DFT-r2SCAN predicts that SrY11Zn2S10 (space group P4/nmm) has a shear modulus G of 52 GPa and a Young's modulus of 129 GPa.

DFT-r2SCAN gives BaPt2O4 (space group P-1) a shear modulus G of 43 GPa and a Young's modulus of 116 GPa.

r2SCAN+rVV10 predicts that a (221) slab of cubic perovskite SrTaO3 has a surface energy σ of 1.5 J/m².

r2SCAN+U gives TiVO4 (space group I-4) a volume of 10 Å³/atom.

r2SCAN+rVV10 predicts that Ba2CaB2N4 (space group R-3m) has a ρ of 4.31 g/cm³, an energy relative to the most stable decomposition products of -1 meV atom⁻¹ and a cohesive energy of 5.58 eV atom⁻¹.

DFT-r2SCAN predicts that UOTe (space group P4/nmm) has a largest local moment of 1.79 Bohr magnetons, a magnetisation μ0M of 0.38 T, a magnitude of the spin polarization at the Fermi level of 65 % and an energy of the lowest non-ferromagnetic order relative to the ferromagnetic state of 6 meV per magnetic atom. Experiment gives it an ordered moment of 2.1 μB (for U, neutron diffraction).

evGW0 gives B20 RuSi a theoretical band gap of 0.5 eV. When it is measured, the band gap is 0.31 eV (activated resistivity).

r2SCAN+rVV10 gives a (100) slab of alpha-SnS an ionization potential of 4.6 eV. Measurements on it find an ionisation energy of 4.71 eV (single crystal, (100) face, XPS valence band edge and secondary electron cutoff).

r2SCANh predicts that CuVO3 (space group R3c) has a theoretical band gap of 1.3 eV.

r2SCAN+rVV10 gives KSi3P3 (space group Pbam) a bulk modulus K of 35 GPa.

r2SCAN+rVV10 gives Li3AlVS4 (space group P21/m) a volume of 17 Å³/atom.

DFT-r2SCAN gives Mg17AlTe18 (space group P2/m) a ρ of 3.70 g/cm³, an energy relative to the most stable decomposition products of 36 meV atom⁻¹ and a cohesive energy of 3.04 eV atom⁻¹.